First-principles data

## TaC, (001) film, about 13 Å thick, with Nb for the outermost Ta
GGA-PBEsol results
work function: 3.70 eV

## Li₃PS₂Se₂(100) slab (P4̄2₁m), film 9.2 angstroms in thickness
LDA results
electron affinity: 3.86 eV

## MnCo₂Ni(110) slab (Pmm2), film 8.2 angstroms in thickness
r²SCAN+rVV10 results
work function: 4.79 eV

## ordered W₀.₈Mo₀.₂(010) slab (Fmmm), film 9.0 angstroms in thickness
PET-OMAD-S (machine-learned potential) results
surface energy: 3.38 J/m²

## Mn8Ru4SiGe3 (P-43m)
rev-vdW-DF2 results
remark: doubtful: it includes the strain energy of another functional's geometry
energy of mixing from Mn2RuSi and Mn2RuGe in the F-43m structure: 1.574 meV/atom

## HfZrTiN₃ (P3m1), neutral titanium vacancy, 24 atoms per supercell, pure elements as reference
GGA-PBE results
formation energy: 2.96 eV

## HfWN₂O₂(010) slab (Pc), film 15.1 angstroms in thickness
HSE06@PBE results
ionization energy: 7.18 eV

## As₄P₃Br₃, neutral arsenic vacancy (next to 1 As and 4 Br) in a sheet, simulation box of 30 atoms
GGA-PBE results
remark: doubtful
work function: 5.74 eV

## MgCd2O3 (P-3m1)
revTPSS results
calculated widest gap near the Fermi level: 0.501 eV
calculated gap between filled and empty levels: 0.501 eV

## GeTiO3, Li substituting for Ge in a sheet, 1 in 6
SCAN results
calculated gap between filled and empty levels: 0.968 eV

## CoCuSi4 (R-3m), Ni substituting for Co, 1 in 4
GGA-PBEsol results
substitution energy: 0.54 eV

## RhPd (P4/mmm), (110) surface, 9.6 Å film
SevenNet-0 (machine-learned potential) results
surface energy: 1.42 J/m²

## hexagonal diamond Sn (P63/mmc), (0001) surface, 7.6 Å film, hydrogen-capped
SevenNet-l3i5 (machine-learned potential) results
surface energy relative to the bulk and H2 molecules: 0.653 J/m²

## NaCuAs (P6₃/mmc), substitutional titanium on the sodium site, 1-in-8 replacement
PET-MAD-S 1.6 (machine-learned potential) results
substitution energy: -0.81 eV

## Pb2SSe (R-3m), (11-20) surface, 4.2 Å film
GGA-PBEsol results
ionization energy: 4.82 eV

## Ga₃Al₃As₃Sb₂P (P31m)
r²SCAN results
volume: 24.3 Å³ per atom

## Zn3TeO2 (Cmc21)
PW91 results
electron effective mass: 0.10 electron masses

## Pt₂Al₃ (P3̄m1), neutral platinum-on-aluminum antisite (11-fold site), -0.8% biaxial (0001) strain, 45-atom supercell, Al-rich conditions
PET-MAD-S 1.6 (machine-learned potential) results
formation energy: 4.08 eV

## ordered GaP₀.₅As₀.₅ (R3m), substitutional silicon on the phosphorus site (site 1 of 2), doped with 25% silicon
GGA-PBEsol results
lattice constant a: 3.921 Å
lattice constant c: 38.86 Å
mean distance from the doped site to its 4 nearest neighbours: 2.424 Å
change in volume per atom: 0.994 %

## hafnium(IV) carbide(0001) slab (P6₃/mmc), film 9.3 angstroms in thickness
PET-MAD-S 1.6 (machine-learned potential) results
surface energy: 1.79 J/m²
lab value: HfC (phase not stated): mean surface energy 2.13 J/m² (1723 K, multiphase equilibrium)

## Sr2ZnTeO6 (Fm-3m)
GGA-PBE results
formation energy: -1.80 eV per atom

## HfTaN₂(112̄0) slab (P6̄m2), film 7.5 angstroms in thickness
r²SCAN results
surface energy: 2.53 J/m²

## WTaTe₄ (P6̄m2), substitutional bismuth on the tantalum site, 1-in-4 replacement
rev-vdW-DF2 results
density of states within about 0.4 eV of the Fermi level: 0.367 states/eV per atom

## ZnSn₂O₅(001) slab (Cmcm), film 10.4 angstroms in thickness
LAK results
remark: doubtful: it includes the strain energy of another functional's geometry
surface energy: 1.85 J/m²

## WSeTe (P3̄m1), two-dimensional crystal, 4 layers thick
r²SCAN+D3(BJ) results
electron affinity: 3.40 eV

## Mo₃ReTe₈ (Pmm2), neutral molybdenum-on-tellurium antisite (site 4 of 4), 24 atoms per supercell, pure elements as reference
PET-OMat-S (machine-learned potential) results
remark: doubtful: it includes the strain energy of another functional's geometry
formation energy: 4.02 eV

## C (Fd-3m), neutral C interstitial, 54-atom cell
GGA-PBE results
remark: doubtful: the moment doesn't fit the electron count, so bands are partly filled on this k-mesh
net spin moment of the cell: 0.967 μB
largest spin moment on one atom: 0.215 μB

## columbite titanium(IV) oxide(001) slab, film 4.9 angstroms in thickness
GGA-PBE results
surface energy: 0.82 J/m²
lab value: TiO2 (rutile, P42/mnm): mean surface energy 2.2 J/m² (surface enthalpy)

## InGaAlN₃(010) slab (Cm), film 6.5 angstroms in thickness
GGA-PBE results
remark: doubtful: it includes the strain energy of another functional's geometry
surface energy: 1.65 J/m²

## ordered W₀.₇₅Mo₀.₂₅STe (Pm)
r²SCAN+D3(BJ) results
formation energy: -0.52 eV per atom

## CrSiTe3 (R-3), sheet, 1 layer
GGA-PBE results
calculated band gap: 0.40 eV
lab value: bulk CrSiTe3 (layered rhombohedral R-3): band gap 0.4 eV (single crystal, 300 K, UV-visible absorption)

## stishovite (SiO2) (P42/mnm), (110) surface, 15.0 Å film
r²SCAN results
remark: doubtful: it includes the strain energy of another functional's geometry
surface energy: 1.46 J/m²
lab value: SiO2 (phase not stated): mean surface energy 0.287 J/m²